Computed values

HSE (25% exact exchange in Si, 33% in Ge) defect energies with mass action run on Ga-doped Si (10^20 cm⁻³) grown at 1200 °C finished: log₁₀ of the free-hole density n_h in cm⁻³ = 20.00, chemical-potential supersaturation = -0.0361 eV
r2SCAN+D4 run on ThSbCl in P4/nmm, (001) surface finished: surface energy σ = 0.47 J/m^2
r2SCAN+rVV10 run on ZnTeO4 in P21/c finished: density = 6.37 g/cm^3, formation energy with respect to competing phases = -28 meV per atom, atomization energy per atom = 3.92 eV per atom
GGA-PBE run on HgInAs2 in I-42d, (112) surface finished: surface energy σ = 0.11 J/m^2
r²SCAN run on Sr3Sn4Se7 in C2, monoclinic finished: density = 5.16 g/cm^3, formation energy with respect to competing phases = 39 meV per atom, atomization energy per atom = 3.82 eV per atom
r²SCAN run on ε-Bi2O3 in Pccn, orthorhombic finished: density = 8.51 g/cm^3, formation energy with respect to competing phases = -48 meV per atom, atomization energy per atom = 3.90 eV per atom; vs experiment: Bi2O3 (P21/c): density 9.33 g/cm³ (296.45 K), cohesive energy 1735.6 kJ/mol (298 K, standard enthalpy of atomisation)
r²SCAN run on (11-20) TbNiZn surface in P-62m, hexagonal, no spin finished: surface energy σ = 1.37 J/m^2
r2SCAN+rVV10 run on CsNaRu3As3 in P4mm, tetragonal finished: bulk modulus B = 37 GPa, shear elastic modulus = 18 GPa, Young modulus = 47 GPa
r²SCAN run on Lu2O2S in P63/mmc, hexagonal finished: bulk elastic modulus = 138 GPa
r2SCAN+rVV10 run on BaYb4Si5 in Cmcm, orthorhombic, no spin finished: average volume per atom = 24.8 A^3/atom
r²SCAN run on Be3Ga7AlI16 in P1, triclinic finished: average volume per atom = 38.0 A^3/atom
HSE (33% exact exchange) defect and phase energies in mass action run on arsenic-doped ZnTe with a dopant concentration of 10^18.3 cm⁻³, annealed at 500 °C after growth at 1000 °C, an anion share of 0.45 and a hydrogen partial pressure of 10^−1 bar finished: log₁₀ of the solubility C_sol in cm⁻³ = 19.47, chemical-potential supersaturation = -0.608 eV
HSE06 run on CsMgCl3 in R-3m, rhombohedral finished: calculated energy band gap = 6.55 eV; vs experiment: CsMgCl3 (P63/mmc): band gap 8.5 eV
r2SCAN+rVV10 run on LuSbTe in P4/nmm, tetragonal finished: average volume per atom = 26.7 A^3/atom
r²SCAN run on LaPd5 in P6/mmm finished: density = 10.07 g/cm^3, formation energy with respect to competing phases = -36 meV per atom, atomization energy per atom = 4.67 eV per atom, N(E_F) = 0.99 per eV per atom
r²SCAN run on B2CN2 in R3m, rhombohedral finished: average volume per atom = 5.9 A^3/atom
r2SCAN+D4 run on CuScTe2 in I-42d finished: net spin moment = 0.00 μ_B/atom
r²SCAN run on In4TiGe3O14 in R-3m, rhombohedral finished: enthalpy of formation = -2.02 eV per atom
r2SCANh run on wolframite-type ScTaO4 finished: average volume per atom = 11.6 A^3/atom
r²SCAN run on KAl3Ti2O9 in P-3 finished: net spin moment = 0.00 μ_B/atom
HSE06+D3 run on Tl2Cu2GeS4 in Ibam, orthorhombic finished: calculated energy band gap = 1.38 eV
HSE06 run on BaSrTi2O6 in R3m, rhombohedral finished: calculated smallest valence-to-conduction band separation at the same k-point = 3.72 eV; vs experiment: BaSrTi2O6 (alloy, Pm-3m): smallest direct gap 3.96 eV (film, optical transmittance)
HSE06 run on U2V2O11 in C2/m, monoclinic finished: calculated smallest valence-to-conduction band separation at the same k-point = 2.18 eV
r²SCAN run on LaYS2 in R-3m, rhombohedral finished: surface energy of the most stable facet and termination = 0.65 J/m^2, work function ϕ of the energetically favoured termination of the easiest-to-form crystal face = 2.20 eV